Q: What does DFT (PBEsol) give for HfZrO4 (Cmmm)?
A: The volume per atom is 13 A^3/atom.

Task: estimate the PET-MAD-S 1.6+D3(BJ) (machine-learned potential) result for ordered CdTe0.75Se0.25 (P63mc).
Answer: volume per atom 33 A^3/atom

Q: What does PET-OMat-S (machine-learned potential) give for CoNi2Si6 (I4/mmm)?
A: The volume per atom is 13 A^3/atom.

Q: What does Tersoff (force field) give for silicon carbide (Pmma)?
A: The volume per atom is 11 A^3/atom.
In the lab, SiC (R3m) shows a volume of 10.33 Å³/atom (diffraction).

Task: estimate the DFT (PBE) result for Li4Ag4S3O (Imm2).
Answer: volume per atom 20 A^3/atom

Task: estimate the DFT (PBEsol) result for diamond-cubic Ge (Fd-3m).
Answer: volume per atom 23 A^3/atom
In the lab, Ge (Fd-3m) shows a volume of 22.64 Å³/atom (298 K, diffraction).

Task: estimate the PET-OMat-S (machine-learned potential) result for PdNi (Pmmn).
Answer: volume per atom 13 A^3/atom

Q: What does r2SCAN+rVV10 give for ZrSeTe (P3m1)?
A: The volume per atom is 28 A^3/atom.

Q: What does PBE+D3(BJ) give for tetragonal tin monoxide?
A: The volume per atom is 18 A^3/atom.
In experiments on SnO (P4/nmm), the volume is 18.13 Å³/atom (296 K, diffraction).

Task: estimate the SevenNet-0+D3(BJ) (machine-learned potential) result for Sb2S3 (C2/m).
Answer: volume per atom 23 A^3/atom
Measurements on Sb2S3 (Pnma) find a volume of 24.25 Å³/atom (173 K, diffraction).

Q: What does DFT (r2SCAN) give for Cs2PdI6 (I4/mmm)?
A: The volume per atom is 43 A^3/atom.

Q: What does DFT (PBEsol) give for ZrSnGeSiO8 (I-4)?
A: The volume per atom is 10 A^3/atom.

Q: What does MACE-MPA-0 (machine-learned potential) give for Al4NAs2P (Pmm2)?
A: The volume per atom is 19 A^3/atom.

Q: What does DFT (PBEsol) give for Cr2Tl (I4/mmm)?
A: The volume per atom is 15 A^3/atom.

Task: estimate the DFT (PBEsol) result for ScZnAlO4 (R3m).
Answer: volume per atom 11 A^3/atom

Task: estimate the PET-OMat-S (machine-learned potential) result for Re2N (P63/mmc).
Answer: volume per atom 12 A^3/atom

Task: estimate the DFT (LDA) result for AlN (F-43m).
Answer: volume per atom 10 A^3/atom
Experimentally, AlN (P63mc) has a volume of 10.43 Å³/atom (diffraction).

Q: What does DFT (PBE) give for NbIrGe (Pnma)?
A: The volume per atom is 16 A^3/atom.
In the lab, it shows a volume of 15.52 Å³/atom (diffraction).

Q: What does EAM (force field) give for AuAg3 (P63/mmc)?
A: The volume per atom is 17 A^3/atom.

Q: What does EAM (force field) give for magnesium (Cmcm)?
A: The volume per atom is 23 A^3/atom.
Measurements on Mg (P63/mmc) find a volume of 23.24 Å³/atom (diffraction).

Q: What does EAM (force field) give for PdAu2 (Cmcm)?
A: The volume per atom is 16 A^3/atom.

Q: What does DFT (PBEsol) give for ZrTiGeSi3 (C2)?
A: The volume per atom is 15 A^3/atom.

Q: What does optB88-vdW give for CaCu2O3 (Pmmn)?
A: The volume per atom is 12 A^3/atom.

Task: estimate the PET-MAD-S 1.6 (machine-learned potential) result for TiTa2MoSi8 (Pmm2).
Answer: volume per atom 14 A^3/atom